First-principles data

- ordered VSe0.5S0.5 in Pmmn: PBEsol average DOS within approximately ±0.2 eV of the Fermi level 0.859 states/eV per atom
- HgIr3N in Pm-3m: PW91 average DOS within approximately ±0.2 eV of the Fermi level 0.862 states/eV per atom
- MoP2V in P-6m2: MACE-MPA-0 (machine-learned potential) (remark: without LO-TO splitting) highest Γ-point phonon frequency 394 cm^-1
- AsMgNa in P4/nmm: r2SCAN lattice parameter along the a axis 4.395 Å, c lattice constant 7.107 Å, crystal density 2.957 g/cc, mean nearest-neighbour (NN) spacing 2.774 Å, shortest center-to-vertex distance in the Mg coordination polyhedron 2.679 Å, largest Mg–ligand distance in the first coordination shell 2.679 Å [lab value: a = 4.417, c = 7.13 Å (diffraction)]
- Co2Fe2Mn in Fmmm, (001) plane strained biaxially by +0.75%: PBEsol atomic volume 11.0 Å3/atom
- Au3Zn in R-3m: PET-OMat-S (machine-learned potential) single-crystal elastic constant C44 19.96 GPa, ν_VRH 0.455, longitudinal wave speed cL in a polycrystal 2.897 km s⁻¹, aggregate shear-wave velocity VS 0.834 km s⁻¹, Debye temperature ΘD from the average sound velocity 109.5 K
- Gd2IrPdSi2 in Pmc21: PBE+U maximum site-projected spin moment 6.920 Bohr magnetons
- ordered W0.25Mo0.75S2 in Pmm2, (010) plane strained biaxially by +3%: PBE+D3(BJ) atomic volume 18.2 Å3/atom
- LaNb2O8Y in P2: r2SCAN shortest center-to-vertex distance in the Nb coordination polyhedron 1.852 Å
- Cd3HgS2Se2 in P3m1: WC calculated lowest direct bandgap 0.154 eV
- ordered In0.5Al0.5Sb in P-4m2, at 8 GPa: r2SCAN (remark: without LO-TO splitting) highest Γ-point phonon frequency 353 cm^-1
- SrNbO3 in P4/mbm, +1.6% uniaxial strain along [001]: LDA lattice parameter along the a axis 5.575 Å, c lattice constant 4.075 Å, crystal density 5.993 g/cc, mean nearest-neighbour (NN) spacing 2.130 Å, shortest center-to-vertex distance in the Nb coordination polyhedron 1.997 Å, largest Nb–ligand distance in the first coordination shell 2.037 Å
- Ag2In in P63/mmc, at 6 GPa: PBEsol average DOS within approximately ±0.2 eV of the Fermi level 0.225 states/eV per atom
- Hg2Mg4Se3Te3 in P3m1: r²SCAN+D3(BJ) incompressibility 45 GPa
- Bi2MgO6Sn in P4/mmm: HSE06@PBE calculated electronic band gap 1.83 eV
- Al4Cu in Ccce: TPSS average DOS within approximately ±0.2 eV of the Fermi level 0.346 states/eV per atom